When a (10-10)-oriented CaGa2 surface (space group P63/mmc, #194) (15.3 Å film) is calculated with DFT (LDA), the density of states N(E) averaged over approximately EF ± 0.2 eV is 0.495 states/eV per atom. We ran DFT-PBE on a two-dimensional (2D) nanosheet of SiSSe (remark: doubtful) and found that its ionization energy is 5.96 eV. When the (110) surface of Ni2MnIn (space group Fm-3m) (8.6 Å film) is calculated with DFT-PBE, the total magnetic moment per atom is 1.13 μB/atom. When a (1 1 0)-oriented TiN surface (10.4 Å film) is calculated with revPBE, the WF is 2.64 eV. Experimentally, TiN (Fm-3m) has a work function of 3.74 eV (approximate value). When L12 CuPd3 is calculated with MEAM (force field), the transverse sound velocity vt of the polycrystalline aggregate is 2.092 km s⁻¹ and the Debye characteristic temperature from elastic data is 293.0 K. When a (11-20)-oriented CdMnTe2 surface (space group P3m1, #156) (4.5 Å film) is calculated with DFT-PBE (remark: not the ground state), the ionization energy is 4.96 eV. When a two-dimensional (2D) nanosheet of bulk Janus 3R-MoSSe (1 layer) is calculated with WC (remark: doubtful), the electron affinity (EA) is 3.79 eV. When ZrSnSiGeO8 (space group Pmmm, #47) is calculated with DFT-PBEsol (remark: doubtful: the cell and its end members may not have kept one structure), the mixing energy relative to Sn2SiGeO8 and Zr2SiGeO8 in the Pmmm structure is 0.778 meV per atom. When ordered RuGe0.25Si0.75 (space group R3, #146) is calculated with DFT-HSE06, the calculated largest spacing between adjacent energy levels near the Fermi level is 0.659 eV and the calculated highest occupied to lowest unoccupied eigenvalue gap is 0.659 eV. We ran rev-vdW-DF2 on a two-dimensional (2D) nanosheet of α-GeSe (space group Pnma, #62) (1 layer) and found that its electron affinity (EA) is 3.54 eV. Measurements on GeSe (Pnma) find an electron affinity of 4.27 eV (ionisation energy less the band gap). When a (1 0 0)-oriented TiMoGe2Si2 surface (space group C2, #5) (8.4 Å film) is calculated with vdW-DF-cx (remark: doubtful: it includes the strain energy of another functional's geometry), the specific surface energy is 1.85 J/m2. We ran DFT-r2SCAN on ordered In0.5Al0.5N (space group R-3m, #166) and found that its calculated largest spacing between adjacent energy levels near the Fermi level is 2.494 eV and its calculated highest occupied to lowest unoccupied eigenvalue gap is 2.494 eV. As measured, In0.5Al0.5N (alloy, wurtzite, P63mc) has an optical gap of 2.56 eV (film, sputtered on sapphire, degenerate n-type 10^20-10^21 cm-3, Burstein-Moss shifted). When the point defect Co_Cu (12-fold site) in Cu2Sb (space group P4/nmm, #129) (under -1.5% of biaxial strain in the (001) plane, 1 in 16) is calculated with DFT-PBE, the density of states N(E) averaged over approximately EF ± 0.4 eV is 0.371 states/eV per atom and the spin polarization ratio near the Fermi energy is -7.30 %. We ran PET-OMat-S (machine-learned potential) on the neutral point defect V_Al in ordered Ga0.5Al0.5N (space group P3m1, #156) (36-atom cell, from the pure elements) and found that its E_f is 9.21 eV. We ran HSE06@PBE on a two-dimensional (2D) nanosheet of Ge2NCl (space group Pmn21, #31) (1 layer) and found that its ionization energy is 5.73 eV. When the point defect Se_P (next to 4 Si) in CuSi2P3 (space group P3m1, #156) (1 in 12) is calculated with PBE+D3, the density of states N(E) averaged over approximately EF ± 0.4 eV is 0.391 states/eV per atom.